{"formula": "LiSe2O2Cl", "sg": "No. 44", "xc": "PBEsol+D3", "electron effective mass [mₑ]": 1.17}
{"formula": "ScTaO4", "sg": "P-4m2", "case": "at 10 GPa", "xc": "DFT (PBE)", "electron effective mass [mₑ]": 0.66}
{"formula": "Pb6S5Se", "sg": "No. 187", "xc": "r2SCAN meta-GGA", "remark": "doubtful", "electron effective mass [mₑ]": 0.30}
{"formula": "SnZnS2", "sg": "P-6m2", "case": "at 1 GPa", "xc": "GLLB-SC", "electron effective mass [mₑ]": 0.64}
{"formula": "CaPbHfTiO6", "sg": "P-42c", "xc": "SCAN", "remark": "doubtful", "electron effective mass [mₑ]": 1.37}
{"formula": "cubic SrTiO3", "sg": "Pm-3m", "case": "at 4 GPa", "xc": "DFT (PBE)", "electron effective mass [mₑ]": 0.53, "measured": "SrTiO3 (Pm-3m): electron mass = 1.5 mₑ (a cyclotron mass, at a low temperature, by quantum oscillations, on electron-doped single crystals)"}
{"formula": "Cu2GaAlO4", "sg": "P-3m1", "xc": "DFT (PBEsol)", "electron effective mass [mₑ]": 0.54}
{"formula": "CdPbTe2", "sg": "No. 156", "case": "at 2 GPa", "xc": "mBJ", "electron effective mass [mₑ]": 0.35}
{"formula": "AlInSc6N8", "sg": "No. 47", "case": "+1.5% uniaxial strain along [100]", "xc": "DFT (PBE)", "electron effective mass [mₑ]": 0.28}
{"formula": "Li2NbTaO6", "sg": "R-3", "case": "R-3 order with 100% unlike pairs", "xc": "DFT (PBE)", "remark": "doubtful", "electron effective mass [mₑ]": 3.19}
{"formula": "Na3V6N11", "sg": "P4bm", "case": "+3.6% biaxial strain in the (100) plane, other dimensions held", "xc": "r2SCAN meta-GGA", "electron effective mass [mₑ]": 1.56}
{"formula": "Bi2OSCl2", "sg": "P-4m2", "xc": "DFT-LDA", "electron effective mass [mₑ]": 0.27}
{"formula": "ReVSe4", "case": "isolated sheet, on the lattice of VReS4", "xc": "r2SCAN meta-GGA", "electron effective mass [mₑ]": 0.50}
{"formula": "ordered Hf0.75Zr0.25O2", "sg": "No. 25", "case": "+1% uniaxial strain along [001], other dimensions held", "xc": "DFT-LDA", "electron effective mass [mₑ]": 0.92}
{"formula": "ordered W0.5Mo0.5O3", "sg": "No. 103", "case": "-1.5% biaxial strain in the (001) plane", "xc": "r2SCAN meta-GGA", "remark": "doubtful", "electron effective mass [mₑ]": 0.30}
{"formula": "Na3AsSe3", "sg": "No. 198", "xc": "DFT-LDA", "electron effective mass [mₑ]": 1.74}